DFT (LDA) predicts that BaSrRu2O6 (Imm2) (uniaxial [001] strain of +1.5%) has a near-Fermi-level density of states (DOS, window half-width ≈ 0.2 eV) of 0.704 states/eV per atom, a spin polarization P close to the Fermi level of 0.61 % and a largest single-site spin moment (m_max) of 0.906 Bohr magnetons.
DFT (r2SCAN) predicts that TaRu8 (I4/mmm) (uniaxial [001] strain of +0.5%) has a near-Fermi-level density of states (DOS, window half-width ≈ 0.2 eV) of 1.087 states/eV per atom, an E(ε) − E(0) of 0.313 meV atom⁻¹ and a uniaxial stress (tension positive) of 1.528 GPa.
MACE-MPA-0 (machine-learned potential) predicts that MoRu3Ni2 (Amm2) (-2% uniaxial strain along [100]) has an E(ε) − E(0) of 6.433 meV atom⁻¹ and a uniaxial stress (tension positive) of -7.741 GPa.
PET-OMAD-S (machine-learned potential) predicts that TiHgS2 (R-3m) has a volume of 20.0 Å3/atom.
rigid-ion Morse (force field) predicts that Mg2GeO4 (P-3m1) (remark: without LO-TO splitting) has an ω_max(Γ) of 883 cm⁻¹. Experimentally, Mg2GeO4 (Fd-3m) has a highest zone-centre phonon of 777 cm⁻¹ (powder, Raman).
DFT (r2SCAN) gives ZrTi2PtSi4 (Pm) (biaxially strained by +1.6% in the (001) plane, cell otherwise fixed) a near-Fermi-level density of states (DOS, window half-width ≈ 0.2 eV) of 0.489 states/eV per atom, an E(ε) − E(0) of 7.822 meV atom⁻¹ and an average in-plane normal stress (+ tensile, − compressive) of 4.834 GPa.
MACE-MPA-0 (machine-learned potential) predicts that Ga2Se2Te (I41md) (biaxial ε∥ = +0.75%, (001) plane) has a volume of 30.3 Å3/atom. When unstrained Ga2Se2Te (I41md) is measured, the volume is 28.26 Å³/atom (diffraction).
MACE-MPA-0 (machine-learned potential) gives Ta6FeC3S6 (C2/m) a lowest Γ-point phonon frequency excluding acoustic modes (imaginary reported as negative) of 96.54 cm⁻¹.
hybrid DFT (HSE06) predicts that Cu2MnCl4 (I-4) has a hole effective mass (harmonic mean over directions) of 1.740 m0 and a largest single-site spin moment (m_max) of 4.532 Bohr magnetons.
DFT (r2SCAN) gives MgZn3S2Se2 (Cmm2) a calculated band gap of 2.40 eV.
r²SCAN+SOC predicts that SrPt2SnGe (P4/nmm) has a volume of 21.1 Å3/atom.
DFT (r2SCAN) gives Nb3Ni2AgAl15 (Cm) a near-Fermi-level density of states (DOS, window half-width ≈ 0.4 eV) of 0.409 states/eV per atom.